- V2PdC [P63/mmc]: DFT-r2SCAN rigidity modulus 99.1 GPa, E 259 GPa, ν 0.31, density 7.80 g cm⁻³, bulk modulus of elasticity 223 GPa, universal anisotropy index A^U 0.31
- LaRuAl4Ge2 [P4/mmm]: DFT-r2SCAN rigidity modulus 54.8 GPa, E 139 GPa, ν 0.26, density 5.44 g cm⁻³, bulk modulus of elasticity 97.9 GPa, universal anisotropy index A^U 0.02
- Dy2GeO5 [C2/c]: DFT-r2SCAN rigidity modulus 54.6 GPa, E 132 GPa, ν 0.21, density 7.09 g cm⁻³, bulk modulus of elasticity 71.8 GPa, universal anisotropy index A^U 1.0
- Pd4Bi3 [I4/mmm]: DFT-r2SCAN rigidity modulus 20.8 GPa, E 58.7 GPa, ν 0.41, density 12.4 g cm⁻³, bulk modulus of elasticity 108 GPa, universal anisotropy index A^U 0.75
- MnIn2AlS6 [C2/c]: DFT-r2SCAN rigidity modulus 27.7 GPa, E 73.4 GPa, ν 0.32, density 3.94 g cm⁻³, bulk modulus of elasticity 69.1 GPa, universal anisotropy index A^U 1.4
- MgZr6Al [P4/mmm]: DFT-r2SCAN rigidity modulus 51.0 GPa, E 129 GPa, ν 0.26, density 5.72 g cm⁻³, bulk modulus of elasticity 91.2 GPa, universal anisotropy index A^U 0.45
- La2Pd5Ge2 [P4/mmm]: DFT-r2SCAN rigidity modulus 36.0 GPa, E 97.4 GPa, ν 0.35, density 9.21 g cm⁻³, bulk modulus of elasticity 111 GPa, universal anisotropy index A^U 0.41
- RbAuC2 [P4/mmm]: DFT-r2SCAN rigidity modulus 17.1 GPa, E 44.3 GPa, ν 0.30, density 4.86 g cm⁻³, bulk modulus of elasticity 19.8 GPa, universal anisotropy index A^U 68
- Sr2MgRh [R3m]: r2SCAN+rVV10 rigidity modulus 7.4 GPa, E 20.0 GPa, ν 0.35, density 3.64 g cm⁻³, bulk modulus of elasticity 19.4 GPa, universal anisotropy index A^U 1.4
- In2GeS4 [C2/m]: DFT-r2SCAN rigidity modulus 28.1 GPa, E 72.6 GPa, ν 0.29, density 4.57 g cm⁻³, bulk modulus of elasticity 57.1 GPa, universal anisotropy index A^U 0.81
- La2MgAlN [P4/mmm]: DFT-r2SCAN rigidity modulus 46.3 GPa, E 114 GPa, ν 0.23, density 4.90 g cm⁻³, bulk modulus of elasticity 70.5 GPa, universal anisotropy index A^U 0.61
- Sr9Sb3N2 [P-3m1]: r2SCAN+rVV10 rigidity modulus 28.3 GPa, E 68.7 GPa, ν 0.21, density 4.62 g cm⁻³, bulk modulus of elasticity 40.0 GPa, universal anisotropy index A^U 0.18
- V4CrRu [Cmmm]: DFT-r2SCAN rigidity modulus 109 GPa, E 284 GPa, ν 0.30, density 7.68 g cm⁻³, bulk modulus of elasticity 238 GPa, universal anisotropy index A^U 0.31
- Rb2PbBr4 [Pbam]: r2SCAN+rVV10 rigidity modulus 7.3 GPa, E 19.2 GPa, ν 0.31, density 4.36 g cm⁻³, bulk modulus of elasticity 16.6 GPa, universal anisotropy index A^U 0.52
- C16H12CoN2O6 [P21/c]: r2SCAN+rVV10 rigidity modulus 9.3 GPa, E 24.7 GPa, ν 0.32, density 1.78 g cm⁻³, bulk modulus of elasticity 19.4 GPa, universal anisotropy index A^U 2.4
- Sr2IrAl [R3m]: r2SCAN+rVV10 rigidity modulus 9.9 GPa, E 26.9 GPa, ν 0.36, density 5.02 g cm⁻³, bulk modulus of elasticity 27.1 GPa, universal anisotropy index A^U 3.3
- Sr2ZnFeO6 [Fm-3m]: r2SCAN+U rigidity modulus 67.8 GPa, E 175 GPa, ν 0.29, density 5.61 g cm⁻³, bulk modulus of elasticity 138 GPa, universal anisotropy index A^U 0.03
- YSc2Zn9 [R-3m]: DFT-r2SCAN rigidity modulus 53.9 GPa, E 135 GPa, ν 0.25, density 6.42 g cm⁻³, bulk modulus of elasticity 91.8 GPa, universal anisotropy index A^U 0.04
- CsRbTl2Br8 [I-4]: r2SCAN+rVV10 rigidity modulus 3.5 GPa, E 9.7 GPa, ν 0.37, density 4.51 g cm⁻³, bulk modulus of elasticity 12.7 GPa, universal anisotropy index A^U 3.3
- Zr10CoSb5 [I422]: DFT-r2SCAN rigidity modulus 60.6 GPa, E 155 GPa, ν 0.28, density 7.59 g cm⁻³, bulk modulus of elasticity 117 GPa, universal anisotropy index A^U 0.35
- WC-type tantalum nitride: DFT-r2SCAN rigidity modulus 258 GPa, E 625 GPa, ν 0.21, density 15 g cm⁻³, bulk modulus of elasticity 361 GPa, universal anisotropy index A^U 0.10; vs experimental value: bulk modulus 351 GPa (powder, in situ high-pressure X-ray diffraction); TaN (hcp): Young's modulus 575.6 GPa; TaN (hexagonal, P-62m): density 14.1 g/cm³ (directly measured, not X-ray density)
- AgGaSnTe4 [I-4]: r2SCAN+rVV10 rigidity modulus 15.4 GPa, E 39.5 GPa, ν 0.28, density 5.83 g cm⁻³, bulk modulus of elasticity 30.0 GPa, universal anisotropy index A^U 1.1
- La4RuPd2 [C2/m]: DFT-r2SCAN rigidity modulus 16.8 GPa, E 45.5 GPa, ν 0.35, density 7.31 g cm⁻³, bulk modulus of elasticity 50.1 GPa, universal anisotropy index A^U 1.1
- NbNiPd6 [Fmmm]: DFT-r2SCAN rigidity modulus 71.3 GPa, E 191 GPa, ν 0.34, density 11.2 g cm⁻³, bulk modulus of elasticity 197 GPa, universal anisotropy index A^U 0.87